Computed values

According to mBEEF, Be1 Cu2 Si1 Te4 in I-42m, no. 121 has a hole conductivity effective mass (directional harmonic mean) of 0.232 mₑ.
At the r²SCAN level, C3 Ge1 Si5 Sn3 in Cm, no. 8 (-3% biaxial strain in the (001) plane) shows an energy relative to the unstrained structure of 27.62 meV atom⁻¹ and an average in-plane stress (tensile positive) of -8.486 GPa.
At the PBEsol level, LaPdGa in Imm2 shows a mean atomic volume of 21.1 Å3/atom.
According to HSEsol, BaAgSn in P4/nmm has a theoretical electronic band gap of 0.00 eV.
At the vdW-DF2 level, SrCaSn2Te4 in P2/m shows a mean atomic volume of 37.7 Å3/atom.
At the evGW0@r2SCAN level, Cs2TlInTe2 in Pm shows a theoretical electronic band gap of 2.02 eV.
According to PET-OMat-S+D3(BJ) (machine-learned potential), As3 Ga7 N1 P3 in R3m, no. 160 has an isotropic shear modulus μ (Hill approximation) of 42.14 GPa, a VRH-averaged elastic modulus E of 106.8 GPa, a stiffness matrix element C11 of 134.2 GPa, a stiffness matrix element C12 of 51.69 GPa, a stiffness matrix element C13 of 37.58 GPa and a stiffness matrix element C33 of 168.1 GPa.
According to rVV10, Po1 Se8 Te3 in C2, no. 5 has a hole conductivity effective mass (directional harmonic mean) of 0.154 mₑ, an isotropic shear modulus μ (Hill approximation) of 16.22 GPa, a VRH-averaged elastic modulus E of 40.93 GPa, a highest Γ-point phonon frequency of the simulation cell of 172.1 1/cm, a formation energy referenced to the C2 phases of TeSe2 and PoSe2 of 3.455 meV atom⁻¹ and a Hill-averaged Poisson ratio of 0.261.
At the B1WC level, wolframite-type nickel(II) tungstate (+1.5% biaxial strain in the (010) plane) (remark: not the ground state) shows a magnetization M of 0.33 μB/atom.
At the PBEsol level, Au1 Co2 Sn2 in P3m1, no. 156 (at 3 GPa) shows a density of states within about 0.2 eV of the Fermi energy of 0.840 states/eV per atom, a spin polarization ratio near the Fermi energy of -13.32 % and a highest spin moment of any atom of 0.225 μB.
According to r2SCAN+D3(BJ), Bi1 F12 Mg1 Sb1 in P1, no. 1 (+3% biaxial strain in the (001) plane) has an a of 5.152 Å, a unit-cell parameter b of 5.568 Å, a unit cell dimension c of 8.540 Å, a ρ of 4.682 g cm⁻³, a mean nearest-neighbour distance of 1.941 Å and a min. F–1NN distance of 1.854 Å.
According to PBEsol, Ga2 In1 Zn1 in Pmmm, no. 47 (remark: without LO-TO splitting) has a highest Γ-point phonon frequency of 167 1/cm.
At the LDA level, Zr2PdAuCu2In2 in P-4m2 (on the lattice of Zr2PdNiCu2In2) shows a density of states within about 0.2 eV of the Fermi energy of 0.211 states/eV per atom.
As measured, Bi1 In1 O3 (Pna21) has a volume of 13.99 Å³/atom (diffraction). According to r²SCAN, Bi1 In1 O3 in R-3, no. 148 has a mean atomic volume of 14.3 Å3/atom.
According to DD-r2SCANH, Ag1 Cs1 K1 Sb1 in P21/m, no. 11 (-2.4% biaxial strain in the (001) plane) has a theoretical minimum direct energy gap of 2.062 eV.
According to PET-OMAD-S (machine-learned potential), IrCu5 in R32 has a lowest Γ-point phonon frequency excluding acoustic modes (imaginary reported as negative) of 96.93 1/cm.
According to PET-OMAD-S (machine-learned potential), Bi1 Ca1 Cd1 Na1 in F-43m, no. 216 has a lowest Γ-point phonon frequency excluding acoustic modes (imaginary reported as negative) of 62.19 1/cm.
According to B3LYP, As1 Nb1 O4 in Cmc21, no. 36 has a mean atomic volume of 13.6 Å3/atom.
At the PET-OMAD-S (machine-learned potential) level, Al4 Ir1 Si2 Sr1 in P4/mmm, no. 123 shows a mean atomic volume of 18.3 Å3/atom.
At the PET-OMAD-S (machine-learned potential) level, ordered In0.4Ga0.6P0.4As0.6 in R3m, no. 160 (remark: without LO-TO splitting) shows a highest Γ-point phonon frequency of 350 1/cm.
According to PBEsol, Nb1 P4 in C2/c, no. 15 has a lowest Γ-point phonon frequency excluding acoustic modes (imaginary reported as negative) of 125.0 1/cm, an e-ph coupling constant of 0.336 and an electron mean free path at room temperature of 8.032 nm.
At the r²SCAN level, Be1 Cd4 Te5 in R3m, no. 160 (+2% uniaxial strain along [0001], other dimensions held) shows an energy relative to the unstrained structure of 3.241 meV atom⁻¹ and a uniaxial stress σ (positive in tension) of 1.562 GPa.
According to rev-vdW-DF2, TaS2 (tantalum(IV) sulfide) in R-3m, no. 166 (+4.5% shear strain between [11-20] and [1-100]) has a lowest Γ-point phonon frequency excluding acoustic modes (imaginary reported as negative) of 217.7 1/cm.
According to MACE-MPA-0 (machine-learned potential), ordered Ge0.9Si0.1 in I-4, no. 82 has a bulk elastic modulus of 75 GPa.